Formula & Symmetry & Case & measured & Theory & Result \\
\hline
thortveitite-type As2Cd2O7 & - & - & a = 6.945, b = 9.037, c = 4.853 Å (X-ray diffraction, on the paper's own axes) & DFT-PBE & lattice parameter a 7.117 Å; cell length b 9.246 Å; c-axis length 4.956 Å; mass density 5.067 g/cm^3; average nearest-neighbour interatomic distance 1.815 Å; lattice angle β of the conventional cell 102.0 deg \\
rutile F2Zn & P4_2/mnm & (001) in-plane biaxial strain of +0.8% & unstrained F2Zn (rutile, P42/mnm): a = 4.703, c = 3.134 Å, density = 4.95 g/cm³ (296 K, X-ray density) & DFT-PBE & lattice parameter a 4.841 Å; c-axis length 3.162 Å; mass density 4.632 g/cm^3; average nearest-neighbour interatomic distance 2.071 Å; shortest F nearest-neighbour distance 2.071 Å; maximum first-shell F–neighbour separation r_max 2.085 Å \\
MnFeCo6 & P4/mmm & -0.8% uniaxial strain along [110] & - & DFT (LDA) & lattice parameter a 3.377 Å; c-axis length 6.813 Å; mass density 9.923 g/cm^3; average nearest-neighbour interatomic distance 2.379 Å; shortest Fe nearest-neighbour distance 2.379 Å; maximum first-shell Fe–neighbour separation r_max 2.413 Å \\
Ge3Si2Sn & P3m1 & - & - & DFT (r2SCAN) & lattice parameter a 4.052 Å; c-axis length 9.974 Å; mass density 4.598 g/cm^3; average nearest-neighbour interatomic distance 2.432 Å; shortest Si nearest-neighbour distance 2.382 Å; maximum first-shell Si–neighbour separation r_max 2.460 Å \\
CsInCl2 & Cmcm & - & - & DFT-PBE & lattice parameter a 4.422 Å; cell length b 22.11 Å; c-axis length 6.204 Å; mass density 3.490 g/cm^3; average nearest-neighbour interatomic distance 3.171 Å \\
CoLi2O8Ti3 & R-3m & - & - & PBE+U & lattice parameter a 5.973 Å; c-axis length 14.70 Å \\
Ge2NiPt7Si6 & Pm & under uniaxial strain of +1.6% in the [100] direction & - & DFT (LDA) & lattice parameter a 8.230 Å; cell length b 3.552 Å; c-axis length 8.107 Å; mass density 12.20 g/cm^3; average nearest-neighbour interatomic distance 2.395 Å; shortest Ni nearest-neighbour distance 2.343 Å \\
CuMnSb & I-4m2 & under uniaxial strain of +1% in the [110] direction & - & DFT-PBEsol & lattice parameter a 4.253 Å; c-axis length 5.924 Å; mass density 7.446 g/cm^3; average nearest-neighbour interatomic distance 2.591 Å; shortest Cu nearest-neighbour distance 2.591 Å; maximum first-shell Cu–neighbour separation r_max 2.591 Å \\
α-BiFeO3 & - & at p = 1.5 GPa & BiFeO3 (R3c) at ambient pressure: density = 8.37 g/cm³; BiFeO3 (rhombohedrally distorted perovskite, R3c) at ambient pressure: a = 5.571, c = 13.868 Å (single crystal, 300 K, hexagonal setting, single-crystal X-ray diffraction) & DFT-PBE & lattice parameter a 5.610 Å; c-axis length 13.91 Å; mass density 8.221 g/cm^3; average nearest-neighbour interatomic distance 2.032 Å; shortest Fe nearest-neighbour distance 1.964 Å; maximum first-shell Fe–neighbour separation r_max 2.145 Å \\
Cu2O10Se2Tl & C2/m & (001) in-plane biaxial strain of +3% & - & DFT-PBEsol & lattice parameter a 9.741 Å; cell length b 6.254 Å; mass density 4.715 g/cm^3; average nearest-neighbour interatomic distance 1.774 Å; shortest O nearest-neighbour distance 1.623 Å; maximum first-shell O–neighbour separation r_max 1.874 Å \\
In2GaAsSb2 & P3m1 & - & - & DFT-PBE & lattice parameter a 4.488 Å; c-axis length 11.02 Å; mass density 5.338 g/cm^3; average nearest-neighbour interatomic distance 2.696 Å \\
N2NbZr & P-6m2 & (0001) in-plane biaxial strain of +3% & - & DFT-PBE & lattice parameter a 3.162 Å; c-axis length 5.482 Å; mass density 7.420 g/cm^3; average nearest-neighbour interatomic distance 2.267 Å; shortest Nb nearest-neighbour distance 2.252 Å; maximum first-shell Nb–neighbour separation r_max 2.252 Å \\
Mn11In4Sn & P2/m & - & - & DFT-PBE & lattice parameter a 5.632 Å; cell length b 3.968 Å; c-axis length 11.37 Å; lattice angle β of the conventional cell 94.20 deg \\
As2Ge2Te5 & P-3m1 & under uniaxial strain of +2% in the [11-20] direction & unstrained As2Ge2Te5 (trigonal, P-3m1): a = 4.084, c = 17.01 Å, density = 6.3 g/cm³ (X-ray density) & rev-vdW-DF2 & lattice parameter a 4.160 Å; c-axis length 16.50 Å; mass density 6.196 g/cm^3; average nearest-neighbour interatomic distance 2.915 Å; shortest Ge nearest-neighbour distance 2.958 Å; maximum first-shell Ge–neighbour separation r_max 2.997 Å \\
O2Rh & - & atomically thin sheet & - & DFT-PBEsol & lattice parameter a 3.045 Å; average nearest-neighbour interatomic distance 1.983 Å; vertical height h between the lowest and highest atoms 1.836 Å; shortest O nearest-neighbour distance 1.983 Å; maximum first-shell O–neighbour separation r_max 1.983 Å \\
CN2NbTa2 & Imm2 & (001) in-plane biaxial strain of +1% & - & DFT-PBE & lattice parameter a 5.930 Å; cell length b 9.324 Å; c-axis length 5.186 Å; mass density 11.46 g/cm^3; average nearest-neighbour interatomic distance 2.104 Å; shortest C nearest-neighbour distance 2.083 Å \\